Simulation summary

When a sheet of WMoO6 (space group Pm) (2 layers) is calculated with vdW-DF-C09 (remark: doubtful), the VBM depth below vacuum is 7.5 eV.
We ran HSE06 on the (11-20) surface of TiSi3C4 (space group P3m1) (4.7 Å film) and found that its VBM depth below vacuum is 5.0 eV.
When the (100) surface of Pb3SSeTe (space group I4mm) (8.7 Å film) is calculated with PBE, the VBM depth below vacuum is 4.6 eV.
We ran HSE06@PBE on the (0001) surface plane of hexagonal La$_{2}$O$_{3}$ (space group No. 164) (6.2 Å film) and found that its VBM depth below vacuum is 6.8 eV.
When the (0001) surface plane of trigonal Te (space group No. 152) (11.9 Å film) is calculated with PBEsol, the VBM depth below vacuum is 5.2 eV. Experimentally, Te (P3121) has an ionisation energy of 4.9 eV (photoemission threshold).
When the (11$\bar{2}$0) surface plane of AlIn$_{2}$P$_{2}$As (space group No. 156) (4.2 Å film) is calculated with HSEsol, the VBM depth below vacuum is 6.0 eV.
When a 2D slab of SnGeS$_{4}$ (space group No. 88) (1 layer) is calculated with PBE+D3(BJ), the VBM depth below vacuum is 5.8 eV.
We ran PBE+D4 on a 2D slab of CdSbSe$_{3}$ (space group No. 12) (2 layers) (remark: doubtful: the cells may differ in a second way, such as a distortion that only some of them made, so their differences needn't come from the stated change) and found that its VBM depth below vacuum is 5.8 eV.
We ran PBE0@PBE on the (11$\bar{2}$0) surface plane of barium hafnium sulfide BaHfS$_{3}$ (space group No. 156) (8.9 Å film) and found that its VBM depth below vacuum is 5.2 eV.
We ran PBE on the (001) surface plane of monoclinic ZrO$_{2}$ (space group No. 14) (10.4 Å film) and found that its VBM depth below vacuum is 7.0 eV.
We ran HSE06@PBE on a thin film exposing the (110) face of cadmium zinc telluride CdZnTe$_{2}$ (about 9 Å thick, with S for the outermost Te) and found that its VBM depth below vacuum is 6.0 eV.
We ran HSE06@PBE on a 2D slab of W$_{2}$SSe$_{3}$ (space group No. 12) (2 layers) and found that its VBM depth below vacuum is 5.0 eV.
When the (010) surface plane of In$_{5}$NP$_{3}$As (space group No. 44) (4.1 Å film) is calculated with PBEsol, the VBM depth below vacuum is 5.0 eV.
When the (010) surface plane of Al$_{3}$GaPAs$_{3}$ (space group No. 8) (6.0 Å film) is calculated with WC, the VBM depth below vacuum is 5.4 eV.
We ran r²SCAN on the (110) surface plane of zinc-blende InSb (11.7 Å film) and found that its VBM depth below vacuum is 4.7 eV. Measurements on it find an ionisation energy of 4.77 eV (single crystal, (110) face, photoelectric threshold).
When the (11-20) surface of In2PAs (space group P3m1) (6.3 Å film) is calculated with PBEsol, the VBM depth below vacuum is 5.4 eV.
When the (0001) surface plane of beta-Si$_{3}$N$_{4}$ (4.4 Å film) is calculated with RPBE, the VBM depth below vacuum is 5.7 eV.
When the (11$\bar{2}$0) surface plane of cadmium mercury sulfide CdHgS$_{2}$ (space group No. 160) (4.1 Å film) is calculated with PBEsol, the VBM depth below vacuum is 5.7 eV.
When the (11$\bar{2}$0) surface plane of Mg$_{2}$SSe (space group No. 156) (8.3 Å film) is calculated with HSE06@PBE, the VBM depth below vacuum is 7.1 eV.
We ran PBEsol on a 2D slab of iron chloride FeCl$_{3}$ (remark: not the ground state) and found that its VBM depth below vacuum is 7.0 eV.
We ran PBE on the (001) surface of AlSc2N3 (space group I4/mmm) (19.6 Å film) and found that its VBM depth below vacuum is 3.1 eV.
We ran LDA on a 2D slab of rhombohedral Bi$_{2}$Se$_{3}$ (space group No. 166) (3 layers) and found that its VBM depth below vacuum is 5.8 eV.
We ran r²SCAN on the (0001) surface plane of beta-Sn$_{3}$N$_{4}$ (space group No. 176) (8.6 Å film) and found that its VBM depth below vacuum is 5.9 eV. Measurements on Sn3N4 (Fd-3m) find an ionisation energy of 5.9 eV (film).
When the (001) surface plane of monoclinic Ag$_{2}$CO$_{3}$ (9.8 Å film) is calculated with PBE, the VBM depth below vacuum is 6.2 eV.
When the (100) surface of α-CdSO4 (space group Pmn21) (13.0 Å film) is calculated with HSE06@PBE, the VBM depth below vacuum is 9.0 eV.
We ran PBEsol on a thin film exposing the (110) face of zinc sulfide ZnS (about 10 Å thick) and found that its VBM depth below vacuum is 6.0 eV.
We ran optB88-vdW on the (110) surface plane of zinc-blende SiGe (9.9 Å film, hydrogen-capped) and found that its VBM depth below vacuum is 4.8 eV.
When the (11$\bar{2}$0) surface plane of scandium zinc indium oxide ScZnInO$_{4}$ (space group No. 160) (6.8 Å film) is calculated with r²SCAN, the VBM depth below vacuum is 5.7 eV.
We ran LDA on the (11$\bar{2}$0) surface plane of AlGaNAs (space group No. 160) (7.1 Å film) and found that its VBM depth below vacuum is 5.0 eV.
We ran HSE06@PBE on a sheet of BiSbSe2Te (space group R3m) (3 layers) and found that its VBM depth below vacuum is 5.6 eV.
We ran LDA on a 2D slab of W$_{2}$S$_{3}$Se (space group No. 6) (1 layer) (remark: doubtful) and found that its VBM depth below vacuum is 6.0 eV.
When the (11$\bar{2}$0) surface plane of In$_{5}$P$_{2}$As$_{3}$ (space group No. 160) (8.6 Å film) is calculated with PBE+D3(BJ), the VBM depth below vacuum is 4.9 eV.